According to rVV10, 2H-WS2 (+3% (0001) biaxial strain) has an average volume per atom of 19.5 Å3/atom. When unstrained WS2 (P63/mmc) is measured, the volume is 17.68 Å³/atom (diffraction).
According to PET-OMat-S (machine-learned potential), Bi1 O2 Tb2 in No. 139 (+3% (100) biaxial strain) has an average volume per atom of 21.6 Å3/atom.
At the PET-OMat-S (machine-learned potential) level, hcp Co in P63/mmc shows an average volume per atom of 10.8 Å3/atom. In the lab, it shows a volume of 11.07 Å³/atom (diffraction).
According to DFT (PBEsol), Y2PbSnO6 in R-3 has an average volume per atom of 15.3 Å3/atom.
According to r²SCAN+D3(BJ)-ATM, S4 Ti1 Zr1 in No. 164 has an average volume per atom of 21.1 Å3/atom.
According to DFT (PBE), C2 La4 N5 in No. 12 has an average volume per atom of 14.8 Å3/atom.
At the DFT-LDA level, MgSnPbBr6 in P312 (at 2 GPa) shows an average volume per atom of 28.9 Å3/atom.
According to revPBE, ZrHfCN in Cm has an average volume per atom of 12.6 Å3/atom.
At the DFT (PBEsol) level, marcasite-type RuP2 in No. 58 shows an average volume per atom of 14.3 Å3/atom. Measurements on it find a volume of 14.42 Å³/atom (diffraction).
At the PET-MAD-S 1.6 (machine-learned potential) level, cubic CaZrO3 in Pm-3m (at 1.5 GPa) shows an average volume per atom of 13.7 Å3/atom. Experiment gives CaZrO3 (Pm-3m) at ambient pressure a volume of 12.99 Å³/atom (diffraction).
According to DFT (PBE), Hf1 N2 W1 in No. 123 has an average volume per atom of 10.9 Å3/atom.
According to r2SCAN meta-GGA, Hf3Ge2 in P4/mbm (+3.6% uniaxial strain along [110]) has an average volume per atom of 19.0 Å3/atom.
At the PBE+D3(BJ) level, B1 P2 Sb1 in No. 164 shows an average volume per atom of 16.9 Å3/atom.
According to PET-OMat-S (machine-learned potential), Ge4 Si1 in No. 12 (+1.6% (100) biaxial strain) has an average volume per atom of 23.7 Å3/atom.
According to PET-MAD-S 1.6 (machine-learned potential), K4AgAuP2 in C2/m (C2/m order with 100% unlike pairs) has an average volume per atom of 27.8 Å3/atom.
At the rigid-ion Morse (force field) level, Ge1 Li4 O6 Si1 in No. 8 (+1.2% uniaxial strain parallel to [001]) shows an average volume per atom of 10.6 Å3/atom.
According to r²SCAN+rVV10, rocksalt LaBi has an average volume per atom of 36.5 Å3/atom.
According to DFT (PBEsol), Al2 Ga1 N3 in No. 36 has an average volume per atom of 10.8 Å3/atom.
At the r2SCAN meta-GGA level, vacancy-ordered double perovskite Cs2PtI6 (+1.2% (001) biaxial strain) shows an average volume per atom of 43.5 Å3/atom. As measured, unstrained Cs2PtI6 (Fm-3m) has a volume of 40.73 Å³/atom (diffraction).
According to DFT (PBEsol), B2 N1 P1 in No. 156 has an average volume per atom of 8.7 Å3/atom.
According to non-SCC DFTB (tight binding), O2 Si1 in No. 9 has an average volume per atom of 14.3 Å3/atom. In experiments on it, the volume is 14.74 Å³/atom (diffraction).
According to PET-OMat-S (machine-learned potential), NaCl-type AgI has an average volume per atom of 29.0 Å3/atom. Experimentally, AgI (P6mm) has a volume of 34.45 Å³/atom (diffraction).
According to rVV10, Mo1 S8 Sn2 W1 in No. 25 (-3% (100) biaxial strain) has an average volume per atom of 20.7 Å3/atom.
According to WC, H2 K1 Na1 Te2 in No. 6 (+1.2% uniaxial strain parallel to [010]) has an average volume per atom of 26.2 Å3/atom.
At the PBE+D3(BJ) level, Re2 S3 Se5 W2 in No. 156 shows an average volume per atom of 18.7 Å3/atom.
According to RPBE, fcc Al has an average volume per atom of 16.8 Å3/atom. Experiment gives it a volume of 16.41 Å³/atom (diffraction).
According to DFT (PBE), LaAgTa2O7 in I-4m2 (-1% uniaxial strain along [110]) has an average volume per atom of 15.1 Å3/atom.
According to DFT (PBE), As1 Li2 N1 Pb1 in No. 123 (-1% (001) biaxial strain) has an average volume per atom of 16.2 Å3/atom.
According to PET-OMat-S (machine-learned potential), Ga1 N3 Y2 in No. 139 has an average volume per atom of 13.5 Å3/atom.
At the DFT (PBEsol) level, Mo6 Na1 Se8 in No. 148 shows an average volume per atom of 20.2 Å3/atom. Experimentally, it has a volume of 20.66 Å³/atom (300 K, diffraction).
According to DFT (PBEsol), Ga6Se7 in P21/m has an average volume per atom of 21.1 Å3/atom.
According to SevenNet-l3i5 (machine-learned potential), layered perovskite Sr2MoO4 in No. 139 has an average volume per atom of 15.0 Å3/atom.